According to BEEF-vdW, GaAlN2 [P3m1] (-2.4% biaxial strain parallel to (10-10)) has an average volume per atom of 10.9 A^3/atom.

According to DFT-LDA, Hf4RhAg [P4/mmm] has an average volume per atom of 18.5 A^3/atom.

According to DFT (PBEsol), In2AlBAs4 [Amm2] (+2.25% biaxial strain parallel to (001)) has a min. optical phonon freq. at Γ (imag. as negative) of 45.15 cm⁻¹.

At the rev-vdW-DF2 level, In2SeS [Cm] shows an average volume per atom of 25.4 A^3/atom.

According to MACE-MPA-0 (machine-learned potential), MgAg2TiS4 [I-4] has an arithmetic mean of the Voigt and Reuss shear moduli of 14.33 GPa, a Young's modulus (Voigt–Reuss–Hill average) of 39.11 GPa, a single-crystal elastic constant C11 of 60.47 GPa, a single-crystal elastic constant C12 of 41.79 GPa, a single-crystal elastic constant C13 of 42.79 GPa and a single-crystal elastic constant C33 of 57.49 GPa.

Experiment gives unstrained VO2 (P42/mnm) a = 4.517, c = 2.872 Å (diffraction). Experiment gives unstrained VO2 (tetragonal, P42/mnm) a density of 4.65 g/cm³ (theoretical density). At the r2SCAN meta-GGA level, rutile VO2 [P42/mnm] (+1.5% biaxial strain parallel to (110)) shows an a of 4.563 Å, a unit-cell parameter c of 2.873 Å, a D_calc of 4.606 g/cm3, a mean nearest-neighbor separation of 1.921 Å, a minimum first-shell coordination distance d_min of O of 1.915 Å and a maximum distance from O to its first-shell neighbors of 1.973 Å.

According to MACE-MPA-0 (machine-learned potential), TiRhCuAl [F-43m] has an average volume per atom of 14.1 A^3/atom.

At the DFT (PBEsol) level, Ti2AlN [P63/mmc] (+0.5% biaxial strain parallel to (0001)) (remark: without LO-TO splitting) shows a highest-frequency Γ mode without LO–TO splitting of 611 cm⁻¹.

At the r2SCAN meta-GGA level, MgCrO4 [Cmcm] shows a B_0 of 73 GPa.

At the rVV10 level, Hg2Br3I [Cm] shows a computed energy gap of 1.27 eV.

At the r2SCAN meta-GGA level, RbLiCl2 [Cmcm] shows an average volume per atom of 26.8 A^3/atom.

According to HSE06 hybrid DFT, MgLa2 [Cmcm] (+1% equibiaxial strain in (001), other strain components zero) has an electronic density of states near the Fermi level (within about 0.2 eV) of 1.005 states/eV per atom, an E(ε) − E(0) of 1.751 meV per atom and an average in-plane stress (tensile positive) of 0.735 GPa.

At the SevenNet-l3i5 (machine-learned potential) level, Mg4NiZn3 [P4/mmm] (remark: doubtful: it relaxed to a cell whose proportions differ from the given one's by over 8%) shows an average volume per atom of 17.1 A^3/atom.

According to HSE06 hybrid DFT, Al2ZrO5 [Cmcm] (+1% equibiaxial strain in (001), other strain components zero) has a computed energy gap of 6.43 eV.

At the PBE0 level, MgPb4S5 [R-3m] shows a computed energy gap of 1.36 eV.

At the DFT (PBEsol) level, YAgO2 [P63/mmc] shows a computed energy gap of 2.60 eV.